Computed values

Within r²SCAN+rVV10, a (100)-oriented half-Heusler ScPtSb surface (space group F-43m) is found to have a surface formation energy of 1.6 J/m2.
Experiment gives Ba2ScSbO6 (tetragonal) a static permittivity of 24.3 (at 1 MHz). double perovskite Ba2ScSbO6 was studied in DFT (r2SCAN), where its ε(0) equals 20.
Within hybrid DFT (HSE06), cubic RbPbBr3 is found to have a calculated band gap E_g of 2.1 eV.
Within DFT (r2SCAN), K2Mg(CO3)2 (space group R-3m) is found to have a highest principal lattice thermal conductivity (LTC) at 300 K from an r2SCAN phonon BTE calculation of 2.89 W/(m·K), a thermal-conductivity-weighted median phonon mean free path at 300 K from r2SCAN BTE calculations of 5.2 nm and an average lattice thermal conductivity κ_L at 300 K without isotope scattering (Boltzmann transport equation, r2SCAN) of 2.42 W/(m·K).
Th2CN (space group R-3m) was studied in DFT (PBEsol), where its temperature coefficient of the phonon-limited resistivity at 300 K equals 0.41 % per K.
Within DFT (r2SCAN), Cs2TlAlF6 (space group Fm-3m) is found to have a calculated band gap E_g of 6.1 eV.
Nb4FeGe (space group P4/mcc) was studied in DFT (r2SCAN), where its atomic volume equals 17 A^3/atom.
Within DFT (r2SCAN), KLiSe (space group P4/nmm) is found to have a r2SCAN Boltzmann-transport lattice thermal conductivity anisotropy (highest/lowest direction) at 300 K of 2.01, a κ_lat along the lowest-conductivity axis (T = 300 K, BTE, r²SCAN) of 2.29 W/(m·K), an average phonon linewidth-to-frequency ratio at 300 K from the Boltzmann transport equation with r2SCAN of 1.9 %, a highest principal lattice thermal conductivity (LTC) at 300 K from an r2SCAN phonon BTE calculation of 4.59 W/(m·K), a thermal-conductivity-weighted median phonon mean free path at 300 K from r2SCAN BTE calculations of 15.0 nm and an average lattice thermal conductivity κ_L at 300 K without isotope scattering (Boltzmann transport equation, r2SCAN) of 4.01 W/(m·K).
K4BeBi2 (space group R-3m) was studied in r²SCAN+rVV10, where its crystal density equals 3.34 g/cm³, its energy above the lowest-energy combination of other phases equals 42 meV per atom and its cohesive energy of the solid equals 2.19 eV per atom.
Within hybrid DFT (HSE06), chalcopyrite BeSnAs2 is found to have a total magnetic moment per atom of 0.0 Bohr magnetons per atom.
Sr2YBiO6 (space group Fm-3m) was studied in r²SCAN, of the electrons alone, at long wavelengths, where its RI equals 2.010 and its n_max − n_min equals 0.000.
KGaGe (space group P63/mmc) was studied in G₀W₀@r²SCAN (with r²SCAN's spin-orbit coupling added), where its minimum vertical band gap from one-shot GW with spin-orbit coupling equals 0.91 eV and its calculated ΔE_g (direct minus fundamental, SOC-corrected G0W0) equals 0.28 eV.
hexagonal LiZnSb (space group P63mc) was studied in DFT (r2SCAN), where its total magnetic moment per atom equals 0.0 Bohr magnetons per atom.
LiSiB (space group F-43m) was studied in DFT (r2SCAN), where its ΔE_f equals -0.2 eV per atom.
Sr2SbI (space group R-3m) was studied in r²SCAN, of the electrons alone, at long wavelengths, where its n_max − n_min equals 0.153 and its RI equals 2.398.
Experimentally, CaNiH3 (Pm-3m) has a volume of 8.96 Å³/atom (diffraction). cubic perovskite CaNiH3 was studied in DFT (r2SCAN), where its atomic volume equals 9 A^3/atom.
RbCu2TaTe4 (space group Ama2) was studied in r²SCAN+rVV10, where its K_0 equals 23 GPa.
Within r²SCAN+rVV10, NaCl-type SnAs is found to have a total magnetic moment per atom of 0.0 Bohr magnetons per atom.
Within DFT (r2SCAN), the (110) surface of SmPtSi (space group I41md) is found to have a surface formation energy of 1.4 J/m2.
elpasolite Cs2KAlF6 was studied in DFT (r2SCAN), where its atomic volume equals 17 A^3/atom.
Within DFT (r2SCAN), AgMg2InS4 (space group Pmn21) is found to have a ΔE_f of -1.1 eV per atom.
Within DFT (r2SCAN), ErPtSi (space group Pnma) (remark: 4f moments left out) is found to have a total magnetic moment per atom of 0.0 Bohr magnetons per atom.
Within r²SCAN+rVV10, harmonic, Cs2KYCl6 (space group Fm-3m) is found to have an ω_min at cell-doubling q-points (r2SCAN, negative if imaginary) of -41 cm-1, a largest vibrational wavenumber at the Brillouin-zone centre (r2SCAN, LO shift omitted) of 297 cm-1, a highest phonon frequency from r2SCAN with van der Waals corrections of 318 cm-1, a wavenumber of the largest-magnitude imaginary phonon at the r2SCAN level including dispersion interactions (negative by convention, 0 if none) of -43 cm-1, a r2SCAN+vdW frequency of the lowest optical mode at Γ (imaginary modes shown as negative) of -43 cm-1 and an octahedral tilt mode frequency (dispersion-corrected r2SCAN, negative if imaginary) of -42.5 cm-1.
BaZnAl3 (space group I4mm) was studied in anisotropic Eliashberg theory in r²SCAN, where its anisotropic Migdal–Eliashberg critical temperature T_c calculated with r²SCAN equals 0.3 K.